compound	space group	system	observed	method	result
zinc tin nitride (ZnSnN2)	#160	-	-	PBEsol	theoretical density 6.546 g/cm^3; average nearest-neighbor distance ⟨dNN⟩ 2.035 angstrom; a 3.376 angstrom; unit cell dimension c 16.35 angstrom; mean distance between the tin site and the 4 closest atoms 2.087 angstrom
ZrMoN2	#164	(11-20) biaxial strain, ε = +1.5%	-	PET-MAD-S 1.6 (machine-learned potential)	elastic strain energy 7.721 meV atom⁻¹; direction-averaged in-plane stress σip (positive for tension) 7.436 GPa
B2NP	#156	-	-	GFN1-xTB (tight binding)	electron effective mass m* 0.74 m0
YGa3Al2N6	#156	-	-	PBE	theoretical density 4.880 g/cm^3; average nearest-neighbor distance ⟨dNN⟩ 1.965 angstrom; a 3.268 angstrom; unit cell dimension c 16.04 angstrom; mean distance between the yttrium site and the 4 closest atoms 2.179 angstrom
Ti2PtSe2Te4	#156	under uniaxial strain of -1.5% in the [11-20] direction	-	rev-vdW-DF2	electronic DOS in a window of about ±0.2 eV centered on the Fermi energy 0.500 states/eV per atom; elastic strain energy 1.035 meV atom⁻¹; uniaxial stress σ (positive in tension) -0.919 GPa
Pt6AgIn	P4/mmm	+2% biaxial strain in the (110) plane, other dimensions held	-	r2SCAN	electronic DOS in a window of about ±0.2 eV centered on the Fermi energy 0.911 states/eV per atom; elastic strain energy 17.98 meV atom⁻¹; direction-averaged in-plane stress σip (positive for tension) 8.501 GPa
ZrSnSe4	-	ultrathin sheet	-	PBEsol	E_vac − EF 5.88 eV
GeSi7C8	Pm	-	-	r2SCAN	mean distance between the germanium site and the 4 closest atoms 1.947 angstrom
HfMo5N6	#12	-	-	PBE	heat of formation -0.64 eV atom⁻¹
WMo2N3	#12	C2/m chemical order, 50% hetero-pairs	-	optB88-vdW	electronic DOS in a window of about ±0.4 eV centered on the Fermi energy 0.465 states/eV per atom
GaAlNAs	Pmm2	on the lattice of GaAlNP	-	PBEsol	electronic DOS in a window of about ±0.2 eV centered on the Fermi energy 0.158 states/eV per atom; average Fermi velocity 3.784 10⁵ m/s
hcp Ni	P63/mmc	no spin	Ni (Fm-3m): volume 10.94 Å³/atom (293 K, diffraction)	PBEsol	atomic volume 10.4 Å^3/atom
ordered GaSb0.25As0.75	#215	-	GaSb0.25As0.75 (alloy, F-43m): band gap 1.08 eV (film, 300 K, photoemission)	r²SCAN+D3(BJ)	calculated E_gap 0.46 eV
ordered WS1.25Se0.75	#8	(100) biaxial strain, ε = +2%	-	PBE+D3(BJ)	elastic strain energy 11.77 meV atom⁻¹; direction-averaged in-plane stress σip (positive for tension) 5.096 GPa
ordered Hf0.5Zr0.5SiO4	#119	uniaxial strain ∥ [100]: +2.4%, transverse dimensions constant	-	PBE	average nearest-neighbor distance ⟨dNN⟩ 1.730 angstrom; shortest Zr nearest-neighbour distance 2.149 angstrom; maximum first-shell bond length around zirconium 2.295 angstrom
Y5Pb3	#193	+3% (10-10) biaxial strain, out-of-plane dimension fixed	-	r2SCAN	calculated E_gap 0.00 eV